DFT results

According to r2SCAN, Ir3RhIn4 in I4/mmm has an atomic volume of 16.7 Å³ per atom.
According to r2SCAN, orthorhombic As2 P1 Pd4 Sb1 Zr3 in Fmm2, orthorhombic has an atomic volume of 20.7 Å³ per atom.
At the rev-vdW-DF2 level, triclinic Bi2 Cl8 Se3 Te1 in P1, triclinic shows an atomic volume of 30.5 Å³ per atom.
According to r2SCAN, Fe4Co3NiPt4 in Imm2 has an atomic volume of 12.9 Å³ per atom.
According to PBEsol, trigonal Ag2 Al2 Ga4 Mg3 in P-3m1, trigonal has an atomic volume of 18.6 Å³ per atom.
At the PET-OMat-S (machine-learned potential) level, orthorhombic Co1 Ga5 La1 Ni1 in Imm2, orthorhombic shows an atomic volume of 17.3 Å³ per atom.
According to SevenNet-l3i5 (machine-learned potential), rhombohedral K1 Rh1 Te2 in R3m, rhombohedral has an atomic volume of 28.9 Å³ per atom.
According to r2SCAN, InAl4N4Sb in I-4 has an atomic volume of 14.0 Å³ per atom.
According to HSE06, Ti6CuAlGa in P-6 has an atomic volume of 16.1 Å³ per atom.
According to HSE06, In2Al3P4Sb in Cm has an atomic volume of 23.9 Å³ per atom.
At the r2SCAN level, monoclinic Hf3 Na1 O6 in Cm, monoclinic shows an atomic volume of 12.4 Å³ per atom.
According to MS2, cubic Cl6 Fr2 Te1 in Fm-3m, cubic has an atomic volume of 34.2 Å³ per atom.
At the PBEsol level, hexagonal Au1 C2 In1 Ti4 in P-6m2, hexagonal shows an atomic volume of 14.1 Å³ per atom.
According to PBEsol, monoclinic C3 Mo2 Ta2 in C2/m, monoclinic has an atomic volume of 11.7 Å³ per atom.
At the HSE06 level, RbAuSe in Cmcm shows an atomic volume of 34.5 Å³ per atom. As measured, it has a volume of 31.76 Å³/atom (diffraction).
According to HSE12s, triclinic Cu12 Ni1 Pt1 in P-1, triclinic has an atomic volume of 12.2 Å³ per atom.
At the SCAN+rVV10 level, monoclinic Al1 Ga4 In1 S3 Te3 in Cm, monoclinic shows an atomic volume of 26.0 Å³ per atom.
According to PBEsol, Ca12Sn2SiGeO4 in Pmm2 has an atomic volume of 21.1 Å³ per atom.
At the PET-MAD-S 1.6 (machine-learned potential) level, Bi2Se3 in R-3c shows an atomic volume of 31.4 Å³ per atom. In the lab, Bi2Se3 (R-3m) shows a volume of 28.38 Å³/atom (diffraction).
According to HSE06, PdCoIn4 in P4/mmm has an atomic volume of 20.5 Å³ per atom.
According to PBEsol, Pb4Cd3Te3Se4 in Cm has an atomic volume of 28.1 Å³ per atom.
At the r2SCAN level, V6AlFeN2 in Amm2 shows an atomic volume of 11.4 Å³ per atom.
At the PET-OMat-S (machine-learned potential) level, orthorhombic Al3 Eu1 Zn1 in F222, orthorhombic shows an atomic volume of 20.8 Å³ per atom.
At the HSE06 level, monoclinic Br4 Ca1 Tl2 in C2/m, monoclinic shows an atomic volume of 36.6 Å³ per atom.
According to PBEsol, Au3Ag in P-6m2 has an atomic volume of 16.9 Å³ per atom.
At the MEAM (force field) level, rhombohedral Fe3 Pt1 in R-3m, rhombohedral shows an atomic volume of 12.7 Å³ per atom. When Fe3 Pt1 (Pm-3m) is measured, the volume is 14.49 Å³/atom (diffraction).
At the TM level, rhombohedral Cr3 W1 Zr2 in R-3m, rhombohedral shows an atomic volume of 15.7 Å³ per atom.
At the r2SCAN level, orthorhombic Ag2 Ba1 Ge1 S2 Se2 in Fmm2, orthorhombic shows an atomic volume of 25.3 Å³ per atom.
According to PET-OMat-S (machine-learned potential), tetragonal Hf3 Ni4 Ti3 Zn2 in I4/mmm, tetragonal has an atomic volume of 15.5 Å³ per atom.
According to HSE06, monoclinic Cs3 F6 Ir1 in C2/m, monoclinic has an atomic volume of 22.1 Å³ per atom.
At the PBEsol level, tetragonal Te4 V5 in I4/m, tetragonal shows an atomic volume of 19.6 Å³ per atom.
At the PBEsol level, monoclinic Ag1 Cu1 P6 Si4 in Cm, monoclinic shows an atomic volume of 18.4 Å³ per atom.